formula; space group; case; measured; functional; remark; result
Ti2N2O; I4/mmm, No. 139; at the lattice parameters of Zr2N2O; -; hybrid DFT (HSE06); -; calculated minimum direct energy gap 2.144 eV
Ge2As2Te5; P-3m1, No. 164; -; -; DFT (LDA); -; average volume per atom 26.1 Å^3/atom
PtS; P42/mmc; -1.6% biaxial strain in the (110) plane; unstrained PtS (P42/mmc): optical gap 0.8 eV (298 K); M08-HX; -; calculated E_g 4.25 eV
Ag2CdGeSeSTe2; Cm, No. 8; -; -; MACE-MPA-0 (machine-learned potential); -; "Hill shear modulus 10.31 GPa; modulus of elasticity (Hill average) 28.39 GPa; Poisson's ratio (Hill) 0.377; longitudinal sound velocity v_l (polycrystalline) 3.094 km/s; transverse sound velocity v_t of the polycrystalline aggregate 1.377 km/s; Debye temperature derived from elastic moduli 150.1 K"
KCuC2; P4/mmm, No. 123; -; -; DFT-PBEsol; -; m_e* 0.53 m_e
W2IrRu; P4/mmm, No. 123; -; -; DFT-PBEsol; -; "directionally averaged resistivity–mean free path product 5.957 10⁻¹⁶ Ω m²; (ρλ)_ab 4.947 10⁻¹⁶ Ω m²; (ρλ)_c 10.07 10⁻¹⁶ Ω m²; Poisson's ratio (Hill) 0.284; longitudinal sound velocity v_l (polycrystalline) 5.559 km/s; transverse sound velocity v_t of the polycrystalline aggregate 3.051 km/s"
AlPS4 (aluminum thiophosphate); I-4, No. 82; +1.5% biaxial strain in (001), no Poisson relaxation; -; PET-OMat-S (machine-learned potential); -; "elastic strain energy 1.253 meV per atom; average of the two in-plane principal stresses (tension taken as positive) 0.547 GPa"
FrKI2; R-3m, No. 166; +3% biaxial strain in (0001), no Poisson relaxation; -; vdW-DF-cx; -; "elastic strain energy 5.505 meV per atom; average of the two in-plane principal stresses (tension taken as positive) 0.554 GPa"
BaSe3 (barium triselenide); P-421m, No. 113; +1.2% uniaxial deformation along [100]; unstrained BaSe3 (P-421m): smallest direct gap 1.7 eV (powder, optical absorption edge); hybrid DFT (HSE06); -; calculated minimum direct energy gap 1.953 eV
Cs3TaO2S2; Imm2, No. 44; under 2 GPa pressure; -; r2SCAN+D3(BJ); without LO-TO splitting; highest phonon wavenumber at q = 0 (without LO–TO splitting) 859 cm-1
AgZnAsO4; I-4, No. 82; biaxial ε_∥ = -0.75%, (001) plane; -; PBEsol+D3; -; calculated E_g 0.94 eV
orthorhombic bismuth(III) sulfide; -; biaxial ε_∥ = +0.75%, (100) plane; -; r2SCAN+D3(BJ); without LO-TO splitting; highest phonon wavenumber at q = 0 (without LO–TO splitting) 306 cm-1
B2PAs; P-4m2; +0.75% biaxial strain in the (100) plane; -; DFT (r2SCAN); -; "elastic strain energy 1.786 meV per atom; average of the two in-plane principal stresses (tension taken as positive) 2.979 GPa"
cubic pyrochlore calcium pyrotantalate; -; -4.5% uniaxial deformation along [111]; -; PET-OMat-S (machine-learned potential); -; "elastic strain energy 22.48 meV per atom; uniaxial stress (tension positive) -12.06 GPa"
Mg3Cd2ZnTe6; P3m1; -; -; optB86b-vdW; doubtful: it includes the strain energy of another functional's geometry; heat of formation -0.62 eV/atom
FePt2Ni; P4/mmm; -; -; TM; -; heat of formation -0.21 eV/atom
TiPt2S2Se4; C2/m, No. 12; -; -; r2SCAN+D3(BJ); -; heat of formation -0.75 eV/atom
Ba2CoGa; R3m, No. 160; at the lattice parameters of Ba2PtGa; -; DFT-PBEsol; -; lowest optical-branch frequency at the BZ center (negative for an imaginary mode) 41.23 cm-1
Au2In3Ag; P-4m2, No. 115; -; -; DFT (LDA); -; density of states within about 0.2 eV of the Fermi energy 0.359 states/eV per atom
V2N (divanadium nitride); Pnnm, No. 58; -; -; DFT-PBEsol; -; "density of states within about 0.2 eV of the Fermi energy 0.610 states/eV per atom; Hill shear modulus 163.9 GPa; modulus of elasticity (Hill average) 411.3 GPa; Poisson's ratio (Hill) 0.255; longitudinal sound velocity v_l (polycrystalline) 8.876 km/s; transverse sound velocity v_t of the polycrystalline aggregate 5.090 km/s"
Hg4SSe2Te; P4/mmm, No. 123; -; -; PET-OMat-S (machine-learned potential); -; "C44 16.33 GPa; Poisson's ratio (Hill) 0.335; longitudinal sound velocity v_l (polycrystalline) 2.783 km/s; transverse sound velocity v_t of the polycrystalline aggregate 1.387 km/s; Debye temperature derived from elastic moduli 157.8 K"
MgAl2SnAs4; I-42m; -; -; optB86b-vdW; -; heat of formation -0.38 eV/atom
Ge8S3SeTe4; R-3m, No. 166; -; -; rev-vdW-DF2; -; calculated minimum direct energy gap 0.176 eV
SrAu5; F-43m, No. 216; -; -; DFT (r2SCAN); doubtful; density of states within about 0.2 eV of the Fermi energy 0.338 states/eV per atom
ordered Cs1.5Rb0.5Te; P-4m2, No. 115; biaxial ε_∥ = -0.75%, (001) plane; -; DFT-PBEsol; -; static ε_r 6.2
Li5PS; P4/mmm, No. 123; +0.8% uniaxial deformation along [001]; -; r2SCAN+D3(BJ)-ATM; -; "elastic strain energy 0.179 meV per atom; uniaxial stress (tension positive) 0.519 GPa"
Sr3Al2As4; C2/c, No. 15; biaxial ε_∥ = -0.75%, (100) plane; -; DFT-PBEsol; doubtful; static ε_r 17.2
TiTaWMo; Pmmm, No. 47; -; -; hybrid DFT (HSE06); -; lowest optical-branch frequency at the BZ center (negative for an imaginary mode) 124.8 cm-1
Rh2PtCu3; Amm2, No. 38; -; -; hybrid DFT (HSE06); -; heat of formation 0.02 eV/atom
ScAlO3; P21/m; -3% biaxial strain in the (100) plane; -; DFT-PBEsol; -; calculated minimum direct energy gap 4.970 eV
K2Li2PbO4; C2/m, No. 12; -; -; hybrid DFT (HSE06); -; calculated E_g 3.11 eV
Sr6ZrO8; Fm-3m, No. 225; -; -; SOGGA; -; calculated E_g 3.73 eV